Computed values

* Hf3SiO8 (P2/m, No. 10), P = 8 GPa: HSE06@PBE calculated smallest direct gap 4.988 eV
* KLiH2O2 (Pm, No. 6), under biaxial strain of -3% in the (100) plane, other dimensions fixed: HSE06@PBE calculated smallest direct gap 4.850 eV
* ordered Hf0.25Zr0.75O2 (P-42m, No. 111): HSE06@PBE calculated smallest direct gap 6.272 eV
* ordered AlSb0.75As0.25 (P3m1, No. 156): GGA-PBEsol calculated smallest direct gap 0.156 eV
* ordered Sn0.75Ge0.25Te (R3m, No. 160), under biaxial strain of -1.2% in the (10-10) plane: PBE0 (remark: doubtful: the step to a band edge, which was taken from another method's bands, may not hold here) calculated smallest direct gap 0.829 eV
* ZnGeN2 (P3m1, No. 156), at the lattice parameters of ZnSiN2: HSE03 calculated smallest direct gap 0.691 eV [lab value: unstrained ZnGeN2 (Pna21): band gap 3.42 eV (powder)]
* 3C-SiC (F-43m, No. 216), under biaxial strain of +1.5% in the (111) plane: PBE+D3 calculated smallest direct gap 4.392 eV [lab value: unstrained SiC (3C, F-43m): smallest direct gap 6.0 eV (298 K)]
* Ga2AlSb3 (Imm2, No. 44), uniaxially strained by +3% along [100]: vdW-DF-cx (remark: doubtful: the gap is so narrow that the bands may be crossed or inverted) calculated smallest direct gap 0.153 eV
* HfGeO4 (I-4m2, No. 119), at the lattice parameters of HfTiO4: GGA-PBE calculated smallest direct gap 3.091 eV
* ScGaAlN3 (Imm2), -1% biaxial strain in the (001) plane: DFT-LDA calculated smallest direct gap 1.906 eV
* Sr2NCl (R-3m), +2% biaxial strain in the (0001) plane: HSE06@PBE calculated smallest direct gap 3.009 eV
* Y2GeSiO7 (Cm, No. 8), under biaxial strain of +2% in the (001) plane: HSE06@PBE calculated smallest direct gap 6.159 eV